Calculated properties

| Crystal | Symmetry | System | Method | Remark | Result | experiment |
|---|---|---|---|---|---|---|
| HfTiInN | P-3m1 | - | PBEsol | - | formation energy per atom -1.16 eV atom⁻¹ | - |
| (100) ordered HgSn0.5Si0.5As2 surface | I-4, No. 82 | 15.0-Å-thick slab | HSE06 | - | calculated electronic band gap 0.92 eV | - |
| Al2As3B | - | (010) thin film, ~11 Å thick, indexed on the ordered crystal's axes | PBEsol+D3 | - | ionisation energy 4.63 eV | - |
| Cu3MgZn9 | P-1, No. 2 | - | HSEsol | - | DOS near EF (about ±0.4 eV) 0.237 states/eV per atom | - |
| ScPd5Al4 | P4/mmm | W substituting for Sc, 1 in 4 | r²SCAN | - | energy of substitution 3.17 eV | - |
| CaCu6As2 | P4/mmm | neutral As interstitial, 36-atom cell | r²SCAN | - | DOS near EF (about ±0.4 eV) 0.306 states/eV per atom | - |
| Ba2Pd4Sb3Sc | C222, No. 21 | Sr-on-Ba substitution (Sr(Ba)), 1 out of 6 | OFR2 | - | DOS near EF (about ±0.4 eV) 0.560 states/eV per atom | - |
| Au2ScSi | Cmcm, No. 63 | - | LDA (VWN) | - | DOS near EF (about ±0.2 eV) 0.408 states/eV per atom | - |
| FeSi2 | P4/mmm, No. 123 | Pt-on-Si substitution (Pt(Si)), 12.5% Pt-doped | HSE06 | doubtful: the average over energy may be far from the value at the Fermi level itself, and can even change the other way | DOS near EF (about ±0.4 eV) 0.195 states/eV per atom | - |
| Ti3MoN2 | C2/m | (100) surface, 12.7 Å film | HSE06 | doubtful: it includes the strain energy of another functional's geometry | E_surf 1.81 J/m² | - |
| CoGe3Ni2PdZr2 | Amm2, No. 38 | - | PET-OMat-S (machine-learned potential) | - | formation energy per atom -0.58 eV atom⁻¹ | - |
| CuIn2NiPd | P3m1, No. 156 | neutral In on the Pd site (In(Pd)), 30-atom host supercell | r2SCAN-L | - | DOS near EF (about ±0.4 eV) 0.468 states/eV per atom | - |
| MgAl2Se4 | I-42m | Sb substituting for Se, 1 in 20 | PBE0 | - | calculated maximum bandgap in the neighbourhood of the Fermi energy 2.052 eV; calculated energy gap between occupied and unoccupied states 2.052 eV; total magnetization of the cell 1 Bohr magnetons; highest spin magnetic moment among all atomic sites 0.351 Bohr magnetons | - |
| Mo4Os4Ta3V5 | P-43m, No. 215 | - | OFR2 | - | DOS near EF (about ±0.4 eV) 0.493 states/eV per atom | - |
| TiCoNiCu | P4mm | (110) surface, 4.2 Å film | LDA | - | work function Φ 4.68 eV | - |
| RhGa3 | P42/mnm | (100) surface, 6.5 Å film | PBEsol | - | DOS near EF (about ±0.2 eV) 0.506 states/eV per atom | - |
| AgCuHgSnTe4 | I-4, No. 82 | neutral Sn vacancy (V(Sn)), 32-atom host supercell | r2SCAN+rVV10 | doubtful: the moment doesn't fit the electron count, so bands are partly filled on this k-mesh | total magnetization of the cell 0.750 Bohr magnetons; highest spin magnetic moment among all atomic sites 0.071 Bohr magnetons | - |
| (010) Ag3InLa3 surface | P-1, No. 2 | 11.2-Å-thick slab | r2SCAN+SOC | - | work function Φ 2.80 eV | - |
| 6R-S2Ta | - | Nb-on-Ta substitution (Nb(Ta)) (site 2 of 2), 12.5% Nb-doped | optB88-vdW | doubtful: the cells may differ in a second way, such as a distortion that only some of them made, so their differences needn't come from the stated change | DOS near EF (about ±0.4 eV) 0.517 states/eV per atom | - |
| CCr2Ga | R-3m, No. 166 | neutral Cr vacancy (V(Cr)), 28-atom host supercell | PBEsol | - | DOS near EF (about ±0.4 eV) 0.855 states/eV per atom; spin polarization P close to the Fermi level 7.33 %; total magnetization of the cell 7.461 Bohr magnetons; highest spin magnetic moment among all atomic sites 0.986 Bohr magnetons | - |
| Nb2O3S5TiV | Cm, No. 8 | - | SCAN | - | DOS near EF (about ±0.4 eV) 0.247 states/eV per atom; spin polarization P close to the Fermi level 43.17 %; highest spin magnetic moment among all atomic sites 1.776 Bohr magnetons | - |
| Mg2CoZn3 | R-3m | neutral Mg-on-Zn antisite, 24-atom cell, from the pure elements | PET-OMat-S (machine-learned potential) | - | E_f 0.63 eV | - |
| CaZnAs | C2/m | (110) surface, 11.6 Å film | r²SCAN | - | E_surf 1.05 J/m² | - |
| N2SiTi3 | P63/mmc, No. 194 | neutral interstitial O (O(i)), 48-atom host supercell | r²SCAN | - | maximum atomic displacement in the host lattice 0.154 Å | - |
| SiGe3C6 | Cm | - | MACE-MPA-0 (machine-learned potential) | - | GH 97.38 GPa; VRH-averaged elastic modulus E 244.4 GPa; highest Γ-point phonon frequency of the simulation cell 825.3 cm^-1; mixing enthalpy with respect to Cm Si2C3 and Cm Ge2C3 -9.125 meV/atom; polycrystalline Poisson's ratio ν (Hill average) 0.255; longitudinal wave velocity of the polycrystalline aggregate 7.775 km/s | - |
| Ga2Al2NP3 | Cm | - | PET-OMAD-S+D3(BJ) (machine-learned potential) | - | bulk modulus B 103 GPa | - |
| TiNbZn2 | P4/mmm | neutral H interstitial, 32-atom cell, from the pure elements | rMS-RPBEl | doubtful: it includes the strain energy of another functional's geometry | E_f -0.13 eV | - |
| (10-10) AlSiY surface | P-62m, No. 189 | 6.0-Å-thick slab | r²SCAN | - | work function Φ 3.00 eV | - |
| Al8NbPt6 | Cm, No. 8 | dopant pair: middle | HSE06 | doubtful: it includes the strain energy of another functional's geometry | pair binding energy (negative = bound) -0.832 eV | - |
| alpha-C2SiTi3 | - | Pd-on-Si substitution (Pd(Si)), 1 out of 8 | r²SCAN | - | unit-cell parameter a 3.068 Å; unit cell dimension c 17.77 Å; mean dopant-site bond length (CN = 6) 2.748 Å; ΔV_atom/V_atom 0.547 % | - |
| ErPd2Si2 | I4/mmm | - | r²SCAN | - | DOS near EF (about ±0.4 eV) 0.924 states/eV per atom; spin polarization P close to the Fermi level -50.12 %; highest spin magnetic moment among all atomic sites 2.873 Bohr magnetons | ordered moment 8.2 μB (for Er, 166Er Mössbauer hyperfine field) |
| CNb2Se2 | R-3m, No. 166 | - | rVV10 | - | DOS near EF (about ±0.2 eV) 0.234 states/eV per atom; GH 35.79 GPa; VRH-averaged elastic modulus E 90.94 GPa; C11 231.1 GPa; C12 49.20 GPa; C13 25.28 GPa | - |